Rb2KCrF6 (space group Fm-3m); SevenNet-l3i5 (machine-learned potential); bulk modulus 34 GPa
ordered InSe0.5S0.5 (space group P-6m2); PBE+D3(BJ); bulk modulus 28 GPa
HgSTe3Zn3 (space group Pmm2); LDA; bulk modulus 58 GPa
NiSn (space group Pm-3m); LDA; bulk modulus 148 GPa
PTa (space group I4_1md); r²SCAN+SOC; bulk modulus 213 GPa [experimental value: bulk modulus 225 GPa (synchrotron XRD in a diamond anvil cell)]
GaAlNP (space group P3m1); PET-OMAD-S+D3(BJ) (machine-learned potential); bulk modulus 120 GPa
AlAsGa2P2 (space group P3m1); GGA-PBE; bulk modulus 73 GPa
B2HfTa (space group P4/mmm); MACE-MPA-0 (machine-learned potential); bulk modulus 222 GPa
Al5GaN6 (space group P3m1); GGA-PBEsol; bulk modulus 199 GPa
N5Nb4V (space group I4/mmm); MACE-MPA-0 (machine-learned potential); bulk modulus 269 GPa
ordered ZnSe0.25Te0.75 (space group P-4m2); MACE-MPA-0 (machine-learned potential); bulk modulus 48 GPa
BaCd2P2 (space group P-3m1); r²SCAN; bulk modulus 56 GPa
AsBInP (space group Pmm2); PET-OMat-S (machine-learned potential); bulk modulus 81 GPa
AsCd3Sb (space group Cmme); PET-MAD-S 1.6 (machine-learned potential); bulk modulus 45 GPa
Cs3AgO (space group P63/mmc); LDA; bulk modulus 13 GPa
MnNa2SnTe4 (space group Cm); MACE-MPA-0 (machine-learned potential); bulk modulus 26 GPa
Cr2N7Ti5 (space group C2/m), C2/m order with 38% unlike pairs; SevenNet-0 (machine-learned potential); bulk modulus 236 GPa
InO6V3 (space group R3); PET-OMat-S (machine-learned potential); bulk modulus 186 GPa
MoN2Zr (space group P-3m1); MACE-MPA-0 (machine-learned potential); bulk modulus 274 GPa
Mo2NbNi (space group Fm-3m); GGA-PBE; bulk modulus 209 GPa
S7Sn3TeZr (space group R3m); SevenNet-0 (machine-learned potential); bulk modulus 29 GPa
AlCuTi2 (space group P4/mmm); PET-OMat-S (machine-learned potential); bulk modulus 116 GPa
MoTiV4 (space group F-43m); PET-OMAD-S (machine-learned potential); bulk modulus 177 GPa
O6Pb2SnZr (space group P4/mmm); SevenNet-0 (machine-learned potential); bulk modulus 155 GPa